Compound & Space group & Case & Theory & Remark & Cell volume per atom [Å^3/atom] & experiment \\
\hline
As2BiO8Sb & Pm, no. 6 & uniaxially strained by +3% along [001] & rVV10 & - & 15.3 & - \\
GaO7ScSi2 & C2, no. 5 & - & PBEsol & - & 10.9 & - \\
InAlTe2 & R-3m & +2.4% uniaxial strain along [11-20] & PBE & - & 29.4 & - \\
MoNbO8V2 & Cmmm, no. 65 & +1% (100) biaxial strain & PET-OMat-S (machine-learned potential) & doubtful: it relaxed to a cell whose proportions differ from the given one's by over 8% & 11.6 & - \\
Cl4CuIn & P2/m, no. 10 & - & PET-OMAD-S+D3(BJ) (machine-learned potential) & - & 21.1 & - \\
FeMo & Cmme, no. 67 & uniaxially strained by +2% along [100] & EAM (force field) & - & 13.9 & - \\
AlInMgO4 & R3m, no. 160 & uniaxially strained by +2% along [1-100] & r2SCAN & - & 11.2 & - \\
ordered Ga0.5Al0.5P & P3m1, no. 156 & uniaxially strained by +0.75% along [11-20] & PBE & - & 20.9 & - \\
defect chalcopyrite zinc gallium selenide & I-4, no. 82 & - & r2SCAN & - & 24.1 & - \\
CdI2-type tin diselenide & - & +2% (0001) biaxial strain & MACE-MPA-0+D3(BJ) (machine-learned potential) & - & 26.3 & unstrained SnSe2 (P-3m1): volume 25.64 Å³/atom (diffraction) \\
BGa2InN4 & Cm, no. 8 & - & PBEsol & - & 10.8 & - \\
germanium disulfide-II & - & -1.5% (110) biaxial strain & PET-OMAD-S (machine-learned potential) & - & 23.1 & unstrained GeS2 (I-42d): volume 22.88 Å³/atom (diffraction) \\